DFT results

DFT-r2SCAN gives NaOsO3 (Pnma) a magnetisation μ0M in r2SCAN of 0.00 T.

DFT-r2SCAN predicts that CsTa(PO4)2 (P-3) has a calculated band gap of 4.19 eV.

r²SCAN+U gives MnHfTa2O6 (Imm2, No. 44) a formation energy of -2.94 eV/atom.

In experiments on TbNbO4 (C2/c), the volume is 12.99 Å³/atom (296 K, diffraction). DFT-r2SCAN predicts that terbium niobate (I41/amd, No. 141) has a volume of 14.7 Å³/atom.